Calculated properties

Crystal, Symmetry, System, Method, Remark, Result, lab value
ZnWSe4, C2/c, at 1.5 GPa, rVV10, -, lattice constant a 7.843 Å; lattice constant b 16.91 Å; lattice constant c 5.819 Å; density 6.319 g/cm³; mean distance to the nearest neighbour 2.442 Å; shortest distance from Se to its first shell of neighbours 2.385 Å, -
white tin (Sn), -, -, HSE12s, -, lowest optical phonon at the zone centre (negative if imaginary) 47.56 cm⁻¹, -
Ga2AsBi, I-42d, -, HSE12s, -, calculated band gap 0.00 eV, -
ZrSi2, Cmcm, -, r2SCAN+rVV10, -, volume 16.7 Å³/atom, volume = 16.79 Å³/atom (diffraction)
Rb2NaRhF6, Fm-3m, -, r2SCAN meta-GGA, -, calculated smallest direct gap 2.556 eV, -
RhCuTe4, P2/m, -1.6% uniaxial strain along [100], r2SCAN meta-GGA, -, "density of states within about 0.2 eV of the Fermi level 0.314 states/eV per atom; energy relative to the unstrained cell 1.046 meV/atom; uniaxial stress, positive in tension -0.769 GPa", -
ordered Cs0.5Rb0.5PbCl3, Pmn2_1, -, PET-OMat-S+D3(BJ) (machine-learned potential), -, energy of formation -1.79 eV/atom, -
TiCu3In4, P4/mmm, -, r2SCAN meta-GGA, -, energy of formation 0.03 eV/atom, -
ordered Mg0.25Cd0.75Se0.25S0.25Te0.5, Pm, -, PET-MAD-S 1.6 (machine-learned potential), -, energy of formation -0.82 eV/atom, -
Nb2FePtSn2, I-42d, -3% biaxial strain in the (100) plane, HSE06 hybrid DFT, -, calculated band gap 0.94 eV, -
Sc2TiGeO7, Cm, -, DFT (PBEsol), -, mean electron mass 2.18 m_e, -
Ga3Al2P2N3, R3m, -, DFT-LDA, doubtful: it includes the strain energy of another functional's geometry, energy of formation -0.60 eV/atom, -
Ba4ZnBi5, C2/m, -, optB88-vdW, -, energy of formation -0.76 eV/atom, -
La2InGe, Amm2, -, r2SCAN meta-GGA, -, energy of formation -0.79 eV/atom, -
PtCu, P4/nmm, -, r2SCAN meta-GGA, -, volume 13.4 Å³/atom, -
Ru3Zn, I4/mmm, -, PET-OMat-S (machine-learned potential), -, bulk modulus 233 GPa, -